{"formula": "LiCa2NTe", "sg": "P4/mmm", "xc": "GGA-PBEsol", "remark": "without LO-TO splitting", "highest phonon wavenumber at q = 0 (without LO–TO splitting) [cm-1]": 391}
{"formula": "LiNbOsSi", "sg": "F-43m", "xc": "r²SCAN", "remark": "without LO-TO splitting", "highest phonon wavenumber at q = 0 (without LO–TO splitting) [cm-1]": 454}
{"formula": "ordered AlP0.5As0.375Sb0.125", "sg": "P3m1", "case": "-2.25% [11-20] uniaxial strain, lateral dimensions fixed", "xc": "SevenNet-0 (machine-learned potential)", "remark": "without LO-TO splitting", "highest phonon wavenumber at q = 0 (without LO–TO splitting) [cm-1]": 425}
{"formula": "KInS2", "sg": "I-4m2", "xc": "PET-OMAD-S (machine-learned potential)", "remark": "without LO-TO splitting", "highest phonon wavenumber at q = 0 (without LO–TO splitting) [cm-1]": 297}
{"formula": "ordered BeZn1.5Cd0.5SeTe2", "sg": "C2", "case": "-1% uniaxial strain parallel to [100]", "xc": "HSE", "remark": "without LO-TO splitting", "highest phonon wavenumber at q = 0 (without LO–TO splitting) [cm-1]": 468}
{"formula": "RhPdO2", "sg": "R-3m", "case": "-3% [11-20] uniaxial strain, lateral dimensions fixed", "xc": "GGA-PBEsol", "remark": "without LO-TO splitting", "highest phonon wavenumber at q = 0 (without LO–TO splitting) [cm-1]": 695, "experimental value": "unstrained RhPdO2 (delafossite, R-3m): highest zone-centre phonon = 664 cm⁻¹ (A1g, highest of Raman-active modes only, Raman scattering)"}
{"formula": "BaLaMg2", "sg": "P4/mmm", "xc": "MACE-MPA-0 (machine-learned potential)", "remark": "without LO-TO splitting", "highest phonon wavenumber at q = 0 (without LO–TO splitting) [cm-1]": 183}
{"formula": "LiYAuAl", "sg": "F-43m", "xc": "DFT-LDA", "remark": "without LO-TO splitting", "highest phonon wavenumber at q = 0 (without LO–TO splitting) [cm-1]": 342}
{"formula": "La2InCu", "sg": "Fm-3m", "xc": "MACE-MPA-0 (machine-learned potential)", "remark": "without LO-TO splitting", "highest phonon wavenumber at q = 0 (without LO–TO splitting) [cm-1]": 113}
{"formula": "Co3Nb2O8", "sg": "P-1", "xc": "GGA-PBEsol", "remark": "without LO-TO splitting", "highest phonon wavenumber at q = 0 (without LO–TO splitting) [cm-1]": 760}
{"formula": "ordered Pb2GeSe0.5Te2.5", "sg": "P3m1", "xc": "PET-OMat-S (machine-learned potential)", "remark": "without LO-TO splitting", "highest phonon wavenumber at q = 0 (without LO–TO splitting) [cm-1]": 157}
{"formula": "BaScSiF", "sg": "P4/nmm", "case": "-0.75% equibiaxial strain in (100)", "xc": "GGA-PBEsol", "remark": "without LO-TO splitting", "highest phonon wavenumber at q = 0 (without LO–TO splitting) [cm-1]": 313}
{"formula": "V2Mo3", "sg": "R-3m", "xc": "MACE-MPA-0 (machine-learned potential)", "remark": "without LO-TO splitting", "highest phonon wavenumber at q = 0 (without LO–TO splitting) [cm-1]": 259}
{"formula": "Ag2In2Se3S", "sg": "Pm", "case": "+2% uniaxial strain along [010]", "xc": "GGA-PBEsol", "remark": "without LO-TO splitting", "highest phonon wavenumber at q = 0 (without LO–TO splitting) [cm-1]": 330}
{"formula": "ordered ZrS0.75Se0.25Te", "sg": "P3m1", "case": "lattice parameters set to Sn4S3SeTe4 values", "xc": "rVV10", "remark": "without LO-TO splitting", "highest phonon wavenumber at q = 0 (without LO–TO splitting) [cm-1]": 257}
{"formula": "L12 Pt3Ag", "sg": "Pm-3m", "case": "+2% uniaxial strain along [110]", "xc": "PET-OMat-S (machine-learned potential)", "remark": "without LO-TO splitting", "highest phonon wavenumber at q = 0 (without LO–TO splitting) [cm-1]": 187}
{"formula": "Pb4CdS5", "sg": "R-3m", "xc": "PET-MAD-S 1.6 (machine-learned potential)", "remark": "without LO-TO splitting", "highest phonon wavenumber at q = 0 (without LO–TO splitting) [cm-1]": 259}
{"formula": "SrMgYWO6", "sg": "Cm", "case": "on the lattice of CaMgYWO6", "xc": "MACE-MPA-0 (machine-learned potential)", "remark": "without LO-TO splitting", "highest phonon wavenumber at q = 0 (without LO–TO splitting) [cm-1]": 745}
{"formula": "Ni3Sn4", "sg": "C2/m", "case": "applied [010]–[100] shear of +2.4%", "xc": "r²SCAN", "remark": "without LO-TO splitting", "highest phonon wavenumber at q = 0 (without LO–TO splitting) [cm-1]": 242}
{"formula": "HfZrSnSe6", "sg": "P312", "case": "-1.5% equibiaxial strain in (0001)", "xc": "vdW-DF-C09", "remark": "without LO-TO splitting", "highest phonon wavenumber at q = 0 (without LO–TO splitting) [cm-1]": 241}
{"formula": "SnO2", "sg": "Pbca", "xc": "GGA-PBEsol", "remark": "without LO-TO splitting", "highest phonon wavenumber at q = 0 (without LO–TO splitting) [cm-1]": 708, "experimental value": "SnO2 (P42/mnm): highest zone-centre phonon = 781 cm⁻¹ (Raman)"}
{"formula": "Ga5N3P2", "sg": "R3m", "xc": "GGA-PBEsol", "remark": "without LO-TO splitting", "highest phonon wavenumber at q = 0 (without LO–TO splitting) [cm-1]": 635}
{"formula": "ordered KAl0.5In0.5O2", "sg": "P2/m", "case": "lattice parameters set to K2ScInO4 values", "xc": "r²SCAN+D3(BJ)", "remark": "without LO-TO splitting", "highest phonon wavenumber at q = 0 (without LO–TO splitting) [cm-1]": 517}
{"formula": "In2Al3GaAs4P2", "sg": "Cm", "case": "at 1 GPa", "xc": "GGA-PBEsol", "remark": "without LO-TO splitting", "highest phonon wavenumber at q = 0 (without LO–TO splitting) [cm-1]": 390}
{"formula": "Zr2AgAl2", "sg": "P4/mbm", "xc": "GGA-PBEsol", "remark": "without LO-TO splitting", "highest phonon wavenumber at q = 0 (without LO–TO splitting) [cm-1]": 387}
{"formula": "SnCd4S2Te3", "sg": "R3m", "xc": "HSE", "remark": "without LO-TO splitting", "highest phonon wavenumber at q = 0 (without LO–TO splitting) [cm-1]": 256}
{"formula": "K2InBiI6", "sg": "R-3", "xc": "GGA-PBEsol", "remark": "without LO-TO splitting", "highest phonon wavenumber at q = 0 (without LO–TO splitting) [cm-1]": 108}
{"formula": "LuMn2O6", "sg": "P-31m", "xc": "r²SCAN", "remark": "without LO-TO splitting", "highest phonon wavenumber at q = 0 (without LO–TO splitting) [cm-1]": 701}
{"formula": "XeF2", "sg": "I4/mmm", "xc": "DFT-LDA", "remark": "without LO-TO splitting", "highest phonon wavenumber at q = 0 (without LO–TO splitting) [cm-1]": 495}
{"formula": "Ba3MoSe6", "sg": "C2/m", "xc": "GGA-PBEsol", "remark": "without LO-TO splitting", "highest phonon wavenumber at q = 0 (without LO–TO splitting) [cm-1]": 225}
{"formula": "A15 V3Sn", "case": "+1% equibiaxial strain in (001)", "xc": "GGA-PBEsol", "remark": "without LO-TO splitting", "highest phonon wavenumber at q = 0 (without LO–TO splitting) [cm-1]": 269}
{"formula": "Sr2IrNiO6", "sg": "I4/m", "xc": "GGA-PBEsol", "remark": "without LO-TO splitting", "highest phonon wavenumber at q = 0 (without LO–TO splitting) [cm-1]": 704}